Calculated properties

formula  space group  experiment  method  mean atomic volume [Å³ per atom]
AgS₂Sc  C222₁, orthorhombic  -  r2SCAN+rVV10  20
LiTe₃  I4/mmm, tetragonal  LiTe3 (P-3c1): volume 29.25 Å³/atom (diffraction)  r2SCAN+rVV10  29
AsO₅V  Pnma, orthorhombic  AsO5V (P21/c): volume 11.92 Å³/atom (298 K, diffraction)  r2SCAN  13
GeNi₃Ti₂  P6₃/mmc, hexagonal  -  r2SCAN  13
Cs14Zr7AsF39  P3  -  PBE0  22
SnGeO3  R-3  -  vdW-DF-cx  15
Ag₂Ca₅Cd  I4/mcm, tetragonal  -  r2SCAN  30
Ba₂CaF₆  P6̄2m, hexagonal  -  r2SCAN  16